Simulation summary

TiMoF8 (space group Cmmm)
functional: r2SCAN+U+rVV10
D$_{calc}$: 4.05 g/cm³

Mg3NF3 (space group Pm-3m)
functional: r2SCAN
volume: 10.6 Å3/atom
experiment: volume = 10.71 Å³/atom (diffraction)

MnCo(100) surface (space group #74)
functional: r2SCAN
surface energy γ: 2.15 J/m^2

LuTe2 (space group C2/m)
functional: G0W0 from r2SCAN
minimum direct gap from r²SCAN-based G₀W₀: 1.74 eV
r2SCAN-based G0W0 direct–fundamental gap difference: 0.07 eV

Fe$_{4}$Ir(001) surface (space group #87)
functional: r2SCAN
WF: 3.99 eV

Fe$_{3}$PtAl$_{3}$Si (space group #146)
functional: r2SCAN
maximum magnetic moment on an individual atom: 2.04 μ_B
saturation magnetisation μ_0M_s: 0.61 T
modulus of the electron spin polarization P(E$_{F}$): 71 %
energy gain of the FM state over the most stable alternative spin configuration: 11 meV per magnetic atom

CuFeO$_{2}$ (cuprous ferrite) (space group #92), transition: Néel
functional: r2SCAN+U fit to orders, Monte Carlo
Néel temperature from energy mapping: 548 K
experiment: CuFeO2 (delafossite, R-3m): Néel temperature = 14 K (approximate, Mössbauer)

Ba$_{3}$ScRhBi$_{4}$ (space group #38), treated as non-magnetic
functional: r2SCAN
ΔH$_{f}$: -0.90 eV/atom